DFT results

[PBEsol] MgCd5 in P-62m: volume = 20.6 Å3/atom
[PBE] β-AlH3: volume = 11.6 Å3/atom [experiment: AlH3 (Pnnm): volume = 9.52 Å³/atom (293 K, diffraction)]
[GFN1-xTB (tight binding)] Sn5Si3 in P-43m: volume = 28.9 Å3/atom
[SevenNet-l3i5 (machine-learned potential)] Ga2PSb in Pmn21: volume = 24.8 Å3/atom
[r²SCAN] AlB2-type ScB2 in P6/mmm: volume = 10.1 Å3/atom [experiment: volume = 10.08 Å³/atom (diffraction)]
[r²SCAN] Pb2SnSeTe2 in Imm2: volume = 32.4 Å3/atom
[rigid-ion Morse (force field)] BaSrZr2O6 in P4/mmm: volume = 14.6 Å3/atom
[LDA] In2AlAs3 in Cm: volume = 25.8 Å3/atom
[MACE-MPA-0 (machine-learned potential)] Sr3CaAs2H2 in Fmmm: volume = 25.2 Å3/atom
[BKS (force field)] stishovite (SiO2) in P42/mnm: volume = 7.6 Å3/atom [experiment: volume = 7.79 Å³/atom (diffraction)]
[PBE] TiCrS2 in P-3m1: volume = 14.8 Å3/atom
[PET-OMAD-S (machine-learned potential)] SnSi5 in I-4m2: volume = 22.1 Å3/atom